Task: estimate the WC result for YLa5O9 (Cm) (ε_biax = -1.2% in the (010) plane).
Answer: theoretical minimum direct energy gap 3.902 eV

Q: What does MACE-MPA-0 (machine-learned potential) give for Zr2Sr3S4Te3 (I4mm)?
A: The softest optical mode frequency at q = 0 (negative if unstable) is -27.25 1/cm.

Task: estimate the GGA-PBE result for příbramite (copper antimony diselenide) (Pnma) (ε_biax = -2.4% in the (010) plane).
Answer: largest Se–ligand distance in the first coordination shell 2.766 Å and strain perpendicular to the (010) plane 1.795 %

In experiments on CuSe (P63/mmc), the volume is 19.31 Å³/atom (diffraction).
Task: estimate the PBE+D3(BJ) result for CuSe (F-43m).
Answer: V/N 19.8 Å³ per atom

Q: What does PW91 give for Al4SbAs3 (P-43m)?
A: The theoretical band gap E_g is 0.76 eV.

Task: estimate the GGA-PBE result for a 2D sheet of MgC12 (with the lattice vectors of CdC12).
Answer: DOS within ~0.2 eV of E_F 0.070 states/eV per atom

Q: What does revPBE+D3 give for a 2D sheet of gallium(III) nitride?
A: The E_vac − E_VBM is 5.15 eV.

Task: estimate the GGA-PBEsol result for MgZnO2 (I-42d) (+0.5% biaxial strain in the (100) plane).
Answer: static ε_r 7.4